We ran DFT-PBE on Sr2MnOsO6 (P4/mmm) and found that its density is 7.010 g/cm³, its mean distance to the nearest neighbour is 2.125 Å, its lattice constant a is 5.608 Å, its lattice constant c is 3.890 Å and its mean distance from the Mn site to its 6 nearest neighbours is 1.967 Å. When AuCu3-type Ga$_3$Lu is calculated with MS2 (remark: doubtful), the mean Fermi velocity is 7.026 10⁵ m/s. We ran HSE06@PBE on α-GaPO$_4$ ((0001) in-plane biaxial strain of +2.4%) and found that its theoretical band gap is 6.19 eV. When unstrained GaPO4 (P3121) is measured, the band gap is 7.1 eV. We ran PW91 on IrCu3Al8 (C222) (+3% biaxial strain in the (001) plane) and found that its density of states within about 0.4 eV of the Fermi level is 0.417 states/eV per atom. When MnSr$_3$P$_3$ (Cmce) is calculated with DFT-PBE, the lattice constant a is 18.58 Å, the lattice constant b is 6.440 Å and the lattice constant c is 12.32 Å. When a two-dimensional crystal of Sn$_3$S$_2$Se$_4$ is calculated with DFT-r2SCAN (remark: doubtful), the ionization potential is 6.34 eV. When Ba2FeNbO6 (P4/mmm) (+2.4% uniaxial strain along [001]) is calculated with DFT-PBEsol (remark: not the ground state), the magnetic moment is 0.39 μB/atom. When AlN (F-43m) (+1% biaxial strain in the (111) plane) is calculated with PBE0, the theoretical smallest direct gap is 5.801 eV. In experiments on AlN (F-43m), the smallest direct gap is 5.93 eV (film, spectroscopic ellipsometry). When a two-dimensional crystal of NiO (in-plane uniaxial ε = +1.6%, ⊥ shortest lattice translation) is calculated with revPBE, the density of states within about 0.2 eV of the Fermi level is 0.651 states/eV per atom, the spin polarisation near the Fermi level is -48.41 %, the largest spin moment on one atom is 0.998 μB, the energy relative to the unstrained cell is 2.296 meV/atom and the uniaxial stress, positive in tension is 1.417 N/m. We ran DFT-r2SCAN on TaNb$_2$TiC$_4$ (P2/m) and found that its lattice constant a is 5.438 Å, its lattice constant b is 3.141 Å, its lattice constant c is 5.450 Å, its density is 8.755 g/cm³, its mean distance to the nearest neighbour is 2.212 Å and its β of the conventional cell is 109.5 °. We ran SevenNet-l3i5 (machine-learned potential) on Ni$_2$Co$_2$SiGe$_3$ (Pm) ((001) in-plane biaxial strain of +1.6%) and found that its energy relative to the unstrained cell is 3.315 meV/atom and its mean in-plane stress, positive in tension is 2.481 GPa. When a two-dimensional crystal of GaNaI$_4$ is calculated with RPBE, the theoretical smallest direct gap is 1.164 eV. When a two-dimensional crystal of Sn$_3$VS$_8$ (biaxially strained in plane by +3%) is calculated with DFT-PBEsol (remark: doubtful: the cells may be in different spin or electronic states, so their differences needn't come from the stated change), the work function is 6.20 eV. When CoCs$_2$SiO$_4$ (Cmc2$_1$) is calculated with DFT-r2SCAN, the largest spin moment on one atom is 2.610 μB. We ran EAM (force field) on Cu$_2$NiCo (Pmm2) (uniaxial strain ε = -1% along [100]) and found that its energy relative to the unstrained cell is 0.684 meV/atom and its uniaxial stress, positive in tension is -1.963 GPa. When L10 PtFe (P4/mmm) (-3% biaxial strain in the (110) plane) is calculated with DFT-PBEsol (remark: not the ground state), the volume is 13.0 Å³/atom. In the lab, unstrained PtFe (P4/mmm) shows a volume of 13.80 Å³/atom (diffraction). When Zn$_3$CdTe$_4$ (P3m1) (uniaxial strain ε = +0.5% along [0001]) is calculated with SevenNet-l3i5 (machine-learned potential), the energy relative to the unstrained cell is 0.173 meV/atom and the uniaxial stress, positive in tension is 0.348 GPa. When Nb$_2$CAs MAX phase (P6$_3$/mmc) ((0001) in-plane biaxial strain of -2.4%) is calculated with PET-OMat-S (machine-learned potential), the energy relative to the unstrained cell is 16.00 meV/atom and the mean in-plane stress, positive in tension is -7.359 GPa. We ran DFT-PBE on VHfO$_4$ (P4/mmm) and found that its density of states within about 0.2 eV of the Fermi level is 0.323 states/eV per atom, its spin polarisation near the Fermi level is 100 % and its largest spin moment on one atom is 1.005 μB. When GaIn$_4$PAs$_4$ (I4mm) is calculated with DFT-PBEsol, the formation energy is -0.04 eV/atom. We ran r2SCAN+D3(BJ) on moissanite-6H (SiC) (uniaxial strain ε = -1.5% along [0001]) and found that its hole mass (harmonic mean over directions) is 0.494 m_e. Measurements on SiC (6H, P63mc) find a hole mass of 1 m_e (p-type, Hall measurements). When TiAlN2 (P4/mmm) is calculated with PET-OMat-S (machine-learned potential), the shear modulus (Hill average) is 155.2 GPa, the Young's modulus (Hill average) is 377.6 GPa, the elastic constant C11 is 479.9 GPa, the elastic constant C12 is 96.85 GPa, the elastic constant C13 is 124.2 GPa and the elastic constant C33 is 357.4 GPa. Experimentally, Ti0.5Al0.5N (alloy) has a Young's modulus of 450 GPa (film, sputtered coating, approximate value, residual stress -1.5 GPa). We ran DFT-r2SCAN on SrBeO2 (Cmcm) and found that its electron effective mass is 0.53 m_e. We ran DFT-r2SCAN on TiGeSi (Fdd2) and found that its volume is 14.9 Å³/atom.